Simulation summary

[r²SCAN] Zr₉Pd₁₁ in I4/m, at 16 GPa: lattice parameter a = 10.07 Å, unit cell dimension c = 6.647 Å, volumetric mass density = 9.819 g/cc, ⟨d_NN⟩ = 2.707 Å, shortest Pd–neighbor distance in the first coordination shell = 2.676 Å, longest center-to-vertex distance in the Pd coordination polyhedron = 3.323 Å [expt.: Zr9Pd11 (I4/m) at ambient pressure: a = 10.31, c = 6.94 Å]
[HSE] Ba₂SrWO₆ in C2/m, +0.75% biaxial strain in the (010) plane: lattice parameter a = 10.51 Å, unit-cell parameter b = 5.997 Å, unit cell dimension c = 6.176 Å, volumetric mass density = 6.681 g/cc, ⟨d_NN⟩ = 2.134 Å, shortest O–neighbor distance in the first coordination shell = 1.928 Å
[r²SCAN] MgVO₃ in Cmcm, -3% biaxial strain in the (010) plane: lattice parameter a = 5.090 Å, unit-cell parameter b = 10.37 Å, unit cell dimension c = 5.069 Å, volumetric mass density = 3.061 g/cc, ⟨d_NN⟩ = 1.818 Å, shortest O–neighbor distance in the first coordination shell = 1.664 Å
[r²SCAN] HfZrSn₂As₂ in P4mm: lattice parameter a = 3.911 Å, unit cell dimension c = 8.464 Å, volumetric mass density = 8.425 g/cc, ⟨d_NN⟩ = 2.787 Å
[rev-vdW-DF2] TiMnTe4 in P-3m1, +1.5% biaxial strain in the (0001) plane: lattice parameter a = 3.821 Å, unit cell dimension c = 12.37 Å, volumetric mass density = 6.511 g/cc, ⟨d_NN⟩ = 2.722 Å, shortest Ti–neighbor distance in the first coordination shell = 2.778 Å, longest center-to-vertex distance in the Ti coordination polyhedron = 2.778 Å
[r²SCAN] CoTi3Cu4 in P4mm: lattice parameter a = 3.661 Å, unit cell dimension c = 7.814 Å, volumetric mass density = 7.242 g/cc, ⟨d_NN⟩ = 2.560 Å, shortest Ti–neighbor distance in the first coordination shell = 2.589 Å, longest center-to-vertex distance in the Ti coordination polyhedron = 2.860 Å
[GGA-PBEsol] CoNi5In2 in I4/mmm: lattice parameter a = 5.221 Å, unit cell dimension c = 7.347 Å, volumetric mass density = 9.653 g/cc, ⟨d_NN⟩ = 2.604 Å
[HSE] PbZrO₃ in R3̄c: lattice parameter a = 5.850 Å, unit cell dimension c = 14.24 Å, volumetric mass density = 8.176 g/cc, ⟨d_NN⟩ = 2.189 Å, shortest O–neighbor distance in the first coordination shell = 2.097 Å, longest center-to-vertex distance in the O coordination polyhedron = 2.097 Å [expt.: PbZrO3 (Pbam): density = 8.3 g/cm³]
[r²SCAN] TaP in I4₁md: lattice parameter a = 3.321 Å, unit cell dimension c = 11.42 Å, volumetric mass density = 11.18 g/cc, ⟨d_NN⟩ = 2.526 Å, shortest P–neighbor distance in the first coordination shell = 2.526 Å, longest center-to-vertex distance in the P coordination polyhedron = 2.534 Å [expt.: a = 3.319, c = 11.341 Å (NbAs type), density = 11.143 g/cm³ (X-ray)]
[GGA-PBEsol] MnAg3Se4 in I-42m, no spin: lattice parameter a = 5.851 Å, unit cell dimension c = 10.96 Å, volumetric mass density = 6.144 g/cc, ⟨d_NN⟩ = 2.355 Å
[r²SCAN] MnFe₈Ni₃ in Pmmm: lattice parameter a = 4.020 Å, unit-cell parameter b = 4.051 Å, unit cell dimension c = 8.631 Å, volumetric mass density = 8.008 g/cc, ⟨d_NN⟩ = 2.462 Å, shortest Ni–neighbor distance in the first coordination shell = 2.462 Å
[GGA-PBEsol] Pd in Fm-3m: lattice parameter a = 3.873 Å, volumetric mass density = 12.16 g/cc, ⟨d_NN⟩ = 2.739 Å [expt.: a = 3.89 Å (fcc), density = 12.01 g/cm³ (293 K)]
[GGA-PBEsol] CoPtNi₂Al₄ in P4mm: lattice parameter a = 2.882 Å, unit cell dimension c = 11.82 Å, volumetric mass density = 8.107 g/cc, ⟨d_NN⟩ = 2.492 Å
[r²SCAN] orthorhombic CV₂: lattice parameter a = 4.513 Å, unit-cell parameter b = 5.746 Å, unit cell dimension c = 5.009 Å, volumetric mass density = 5.825 g/cc, ⟨d_NN⟩ = 2.004 Å, shortest V–neighbor distance in the first coordination shell = 2.004 Å [expt.: a = 4.567, b = 5.744, c = 5.026 Å (diffraction, on the paper's own axes); CV2 (Fe2N type, P63/mmc): density = 5.75 g/cm³]
[r²SCAN] Sc₃CuO in Cmcm, -1% uniaxial strain along [100]: lattice parameter a = 3.266 Å, unit-cell parameter b = 11.35 Å, unit cell dimension c = 8.687 Å, volumetric mass density = 4.424 g/cc, ⟨d_NN⟩ = 2.346 Å, shortest Sc–neighbor distance in the first coordination shell = 2.253 Å
[GGA-PBEsol] Pt₃AgIn₂ in P4/mmm: lattice parameter a = 2.990 Å, volumetric mass density = 15.24 g/cc, ⟨d_NN⟩ = 2.800 Å
[r²SCAN] AlB₄NAs₄ in R3m, at 5 GPa: lattice parameter a = 3.326 Å, unit cell dimension c = 41.65 Å, volumetric mass density = 4.792 g/cc, ⟨d_NN⟩ = 1.957 Å, average distance from the As site to its first coordination shell = 2.042 Å
[GGA-PBEsol] Co4Fe3Ni in P-4m2, at 3 GPa: lattice parameter a = 3.436 Å, unit cell dimension c = 7.155 Å, volumetric mass density = 9.084 g/cc, ⟨d_NN⟩ = 2.429 Å, shortest Co–neighbor distance in the first coordination shell = 2.429 Å, longest center-to-vertex distance in the Co coordination polyhedron = 2.515 Å
[GGA-PBEsol] Fe2Ni3Ge in P-3m1, at 4.5 GPa: lattice parameter a = 3.941 Å, unit cell dimension c = 9.777 Å, volumetric mass density = 9.101 g/cc, ⟨d_NN⟩ = 2.340 Å, shortest Fe–neighbor distance in the first coordination shell = 2.305 Å, longest center-to-vertex distance in the Fe coordination polyhedron = 2.677 Å
[r²SCAN] Cu₄As₆N₁₂O in I4̄3m: lattice parameter a = 8.389 Å, volumetric mass density = 4.994 g/cc, ⟨d_NN⟩ = 1.839 Å, shortest N–neighbor distance in the first coordination shell = 1.787 Å, longest center-to-vertex distance in the N coordination polyhedron = 2.026 Å
[r²SCAN] Cs₄TaNb₃N₈ in P4̄: lattice parameter a = 6.210 Å, unit cell dimension c = 8.826 Å, volumetric mass density = 5.384 g/cc, ⟨d_NN⟩ = 2.290 Å
[r²SCAN] Ta₂W₃ in R3̄m, -4.5% uniaxial strain along [0001]: lattice parameter a = 4.618 Å, unit cell dimension c = 13.30 Å, volumetric mass density = 18.53 g/cc, ⟨d_NN⟩ = 2.650 Å, shortest Ta–neighbor distance in the first coordination shell = 2.660 Å, longest center-to-vertex distance in the Ta coordination polyhedron = 2.820 Å
[HSE06+D3] CS2 in Cmce, at 0.5 GPa (remark: doubtful: two programs disagree under rev-vdW-DF2): lattice parameter a = 6.383 Å, unit cell dimension c = 9.223 Å [expt.: CS2 (Cmce): a = 6.344, b = 5.524, c = 8.997 Å (single crystal, 143 K, single-crystal X-ray diffraction, on the paper's own axes)]
[HSE] CsRb₂Ag₃As₂ in R3̄m, -3% biaxial strain in the (0001) plane: lattice parameter a = 6.139 Å, unit cell dimension c = 22.54 Å, volumetric mass density = 5.264 g/cc, ⟨d_NN⟩ = 2.974 Å, shortest As–neighbor distance in the first coordination shell = 2.554 Å, longest center-to-vertex distance in the As coordination polyhedron = 2.554 Å